Calculations on Fe$_4$Ni (C2/m) with PET-OMat-S (machine-learned potential) yield a volume per atom of 11.5 A^3/atom. Calculations on SnGeS$_2$Se$_2$ (Pm) with PBE+D3(BJ) (remark: without LO-TO splitting) yield a top zone-centre optical mode of 330 cm^-1. Calculations on the (110) surface of stishovite (SiO2) (P42/mnm) (12.0 Å film) with DFT-PBE yield a surface energy per unit area of 1.00 J/m2. In experiments on SiO2 (phase not stated), the mean surface energy is 0.287 J/m² (surface free energy in vacuo). Calculations on the (110) surface of RhPt (P4/mmm) (9.6 Å film) with DFT (LDA) yield a D(E) averaged from about 0.2 eV below to about 0.2 eV above E$_F$ of 1.875 states/eV per atom. With HSE06@PBE, we obtain for SiGe (Imm2) a calculated minimum direct band gap of 1.690 eV. With DFT-r2SCAN, we obtain for the (010) facet of Mg$_2$CdZnO$_4$ (Amm2) (thickness t = 4.0 Å) a surface energy per unit area of 3.25 J/m2. Calculations on GaAlO$_3$ (R$\bar{3}$) with DFT-PBE yield a lattice parameter along the a axis of 4.934 angstrom, a lattice parameter c of 13.41 angstrom, a ρ of 5.099 g cm⁻³, an average nearest-neighbor distance of 1.901 angstrom and a shortest interatomic distance of 1.892 angstrom. Calculations on Y$_2$Sc$_3$N$_5$ (Immm) with DFT-PBE (remark: without LO-TO splitting) yield a top zone-centre optical mode of 611 cm^-1. Calculations on titanium monosilicide (TiSi) (Cmmm) with DFT-PBEsol yield a lattice parameter along the a axis of 3.635 angstrom, a b lattice parameter of 4.110 angstrom, a lattice parameter c of 3.789 angstrom, a ρ of 4.457 g cm⁻³, an average nearest-neighbor distance of 2.625 angstrom and a shortest interatomic distance of 2.625 angstrom. Experimentally, TiSi (Pnma) has a density of 4.32 g/cm³ (X-ray). With PBE+D3(BJ), we obtain for a bismuth-on-selenium substitution (Bi$_{\mathrm{Se}}$) (site 3 of 5) in Pt$_4$Se$_5$Te$_3$ (P3m1) (20% Bi substitution) a D(E) averaged from about 0.4 eV below to about 0.4 eV above E$_F$ of 0.349 states/eV per atom. Calculations on the (010) surface of Ba2LaNbO6 (C2/m) (6.1 Å film) with DFT-PBE yield a calculated minimum direct band gap of 2.323 eV. With DFT-PBEsol, we obtain for the (010) facet of InGaN$_2$ (Pmc2$_1$) (thickness t = 11.8 Å) an electron affinity of 4.70 eV. Calculations on a neutral sulfur-on-selenium antisite in Cd4SSeTe2 (R3m, no. 160) (cell size N_atoms = 32) with DFT-r2SCAN yield an average nearest-neighbor outward relaxation at the defect site of -0.079 angstrom and a maximum host-atom displacement Δr$_{max}$ of 0.103 angstrom. Calculations on a (100) film of Ga2Al2P3Cl3 (about 10 Å thick (on the ordered crystal's own axes), with N for the outermost P) with HSE06@PBE yield a VBM depth below vacuum of 7.03 eV. With PBE+rVV10L, we obtain for the (110) facet of InAlN$_2$ (I$\bar{4}$2d) (thickness t = 5.0 Å) a VBM depth below vacuum of 5.05 eV. Calculations on Sc$_4$InN$_5$ (I4/m) with DFT-PBE yield a lattice parameter along the a axis of 7.215 angstrom, a lattice parameter c of 4.549 angstrom, a ρ of 5.114 g cm⁻³, an average nearest-neighbor distance of 2.215 angstrom and a shortest interatomic distance of 2.200 angstrom. Calculations on MnTiP$_2$ (P$\bar{3}$m1) with DFT-PBE yield a volume per atom of 14.4 A^3/atom. Calculations on a silicon-on-nitrogen substitution (Si$_{\mathrm{N}}$) (site 1 of 3) in Al$_2$NP (P3m1) (1/9 substitution) with DFT (LDA) (remark: doubtful) yield a total spin moment per cell of 0.254 Bohr magnetons and a highest spin moment of any atom of 0.032 Bohr magnetons. Calculations on the neutral oxygen vacancy (V$_{\mathrm{O}}$) (site 4 of 4) in HfZr$_3$O$_8$ (P$\bar{4}$m2) (48-atom host supercell, chemical potentials taken from the elemental phases) with DFT-PBEsol yield a formation enthalpy of 5.95 eV. Calculations on wurtzite CdO (P63mc) with DFT-PBEsol yield a volume per atom of 16.1 A^3/atom. Measurements on CdO (Fm-3m) find a volume of 12.95 Å³/atom (diffraction). With DFT-PBE, we obtain for Br6K2W (Fm-3m) a formation energy from the elements of -1.10 eV per atom. In the lab, Br6K2W (phase not stated) shows a formation enthalpy of -1.249 eV/atom (single crystal, 298 K). With PBE0, we obtain for Na3LiCr2O8 (Amm2) a calculated E$_{gap}$ of 4.90 eV. With BLYP, we obtain for a manganese-on-lithium substitution (Mn$_{\mathrm{Li}}$) in LiPdAl$_2$ (Fm$\bar{3}$m) (1/8 substitution) a D(E) averaged from about 0.4 eV below to about 0.4 eV above E$_F$ of 0.292 states/eV per atom. Calculations on the (111) surface of Ag (Fm-3m) (12.0 Å film) with DFT-PBE yield a surface energy per unit area of 0.74 J/m2. Experimentally, Ag (Fm-3m) has a mean surface energy of 1.14 J/m².